{"formula": "Zr2S3", "sg": "P2_1/m", "xc": "DFT (r2SCAN)", "C11 [GPa]": 80.9, "C12 [GPa]": 22.7, "C13 [GPa]": 54.8, "C22 [GPa]": 141, "C23 [GPa]": 53.3, "C33 [GPa]": 131}
{"formula": "RuHg2RbBr8", "sg": "P-1", "xc": "r²SCAN+rVV10", "electric field gradient V_zz at Rb [×10²¹ V/m²]": 2.61, "rubidium electric field gradient (EFG) asymmetry parameter": 0.07, "Rb quadrupolar coupling constant C_Q (absolute value) [MHz]": 8.41, "highest Rb NQR frequency [MHz]": 4.21, "electric field gradient V_zz at Ru [×10²¹ V/m²]": -17.4, "ruthenium electric field gradient (EFG) asymmetry parameter": 0.24}
{"formula": "SrK2Br4", "sg": "Pbam", "xc": "r²SCAN+rVV10", "m_e* (DOS) [m0]": 0.39, "300 K effective density of conduction-band states N_C [cm⁻³]": 6.1e+18, "energy of the next conduction band above the lowest one [eV]": 0.65, "effective mass of holes [m0]": 2.8, "m_dh* [m0]": 2.8, "effective DOS N_v (T = 300 K) [cm⁻³]": 1.2e+20}
{"formula": "Sr3Fe3N5", "sg": "P-1", "xc": "DFT (r2SCAN)", "calculated E_g [eV]": 0.89}
{"formula": "Pt6CrW", "sg": "P4/mmm", "xc": "DFT (r2SCAN)", "logarithmic volume derivative of the magnetic moment": 0.06, "bulk modulus B [GPa]": 256}
{"formula": "OsRuEuP2", "sg": "I-4m2", "xc": "DFT (r2SCAN)", "first-neighbor distance r(Os–P) [Å]": 2.32, "first-neighbor distance r(Ru–P) [Å]": 2.32, "first-neighbor distance r(Eu–P) [Å]": 3.25}
{"formula": "Cr2B3", "sg": "Cmcm", "measured": "volume = 8.10 Å³/atom (diffraction)", "xc": "DFT (r2SCAN)", "mean atomic volume [Å³ per atom]": 8.0}
{"formula": "Y4Si3S12", "sg": "R3c", "xc": "DFT (r2SCAN)", "m_n* parallel to the (001) plane [m0]": 5.7, "electron effective mass along c [m0]": 0.65}